Simulation summary

When HgZn₅Se₃Te₃ (P3m1, No. 156) is calculated with Stillinger-Weber (force field), the elastic constant C44 is 22.49 GPa, the VRH Poisson's ratio is 0.330, the polycrystalline longitudinal sound velocity is 4.131 km s⁻¹, the transverse acoustic velocity v_T in polycrystalline form is 2.081 km s⁻¹ and the θ_D from the mean sound velocity is 233.9 K. We ran DFT (PBEsol) on palladium and found that its elastic constant C44 is 78.79 GPa. In the lab, it shows a C44 of 71.2 GPa (0 K, low-temperature limit). When LuTiSO₆ (P312, No. 149) is calculated with MACE-MPA-0 (machine-learned potential), the elastic constant C44 is 70.17 GPa. When CdAg (Pm-3m) is calculated with vdW-DF-C09, the elastic constant C44 is 67.71 GPa and the VRH Poisson's ratio is 0.377.